Crystal  Symmetry  System  Method  Mean atomic volume [Å^3/atom]  measured
hexagonal TaAs₂  #180  -  PET-OMat-S (machine-learned potential)  17.0  -
rhombohedral SrTiO₃  #160  -  PBE+rVV10L  12.2  SrTiO3 (Pm-3m): volume = 11.91 Å³/atom (diffraction)
tetragonal Ba₂ZrSnO₆  #123  -  DFT-r2SCAN  14.5  -
orthorhombic CdMnGeO₄  #74  ε_biax = -1.2% in the (001) plane  MACE-MPA-0 (machine-learned potential)  12.5  -
trigonal Te  P3221  +2.4% uniaxial strain along [0001]  DFT-PBE  35.1  unstrained Te (P3121): volume = 34.00 Å³/atom (diffraction)
diamond-cubic Ge  #227  -  DFT (LDA)  22.9  volume = 22.63 Å³/atom (diffraction)
CuBr-IV  -  ε_biax = +2.25% in the (001) plane  r2SCAN+D3(BJ)  21.5  unstrained CuBr (F-43m): volume = 23.09 Å³/atom (diffraction)
orthorhombic BaSnZr₂O₆  #25  -  DFT-PBE  15.1  -
Zr2InC MAX phase  P63/mmc  +2% biaxial strain in the (0001) plane  DFT (LDA)  17.9  -
monoclinic Pb₂SO₅  #12  -  PW91  16.3  volume = 15.39 Å³/atom (diffraction)
WP2  Cmc21  -  DFT-PBEsol  14.5  volume = 14.64 Å³/atom (diffraction)
Ge4TeSe3  R3m  at 4 GPa  DFT (LDA)  21.2  -
tetragonal HfTaB₂  #123  -  TPSS  12.9  -
CsCl-type LaHg  #221  -  PET-OMAD-S (machine-learned potential)  28.2  volume = 28.25 Å³/atom (diffraction)
orthorhombic NbMo  #65  -  PET-OMat-S (machine-learned potential)  16.9  -
tetragonal Ba₂TiPbO₆  #123  -  MACE-MPA-0 (machine-learned potential)  14.8  -
trigonal ScYAl₂O₆  #164  ε_biax = -0.8% in the (112̄0) plane  SevenNet-l3i5 (machine-learned potential)  11.2  -
trigonal PdInSn₂  #164  ε_biax = +1.2% in the (101̄0) plane  DFT-PBEsol  23.7  -
face-centered cubic Ru  -  -  WC  13.5  Ru (P63/mmc): volume = 13.55 Å³/atom (diffraction)
orthorhombic CoNi₃  #65  -  MEAM (force field)  11.0  -
rhombohedral BiGaO₃  #167  -  revPBE  12.3  -
hexagonal YCl  #186  -  r2SCAN+rVV10  25.9  -
rhombohedral ordered Ba₀.₅Ca₀.₅F₂  #166  ε_biax = +2% in the (0001) plane  PET-MAD-S 1.6 (machine-learned potential)  17.0  -
tetragonal Zr₄CSb₄  #139  -  DFT-PBEsol  29.9  -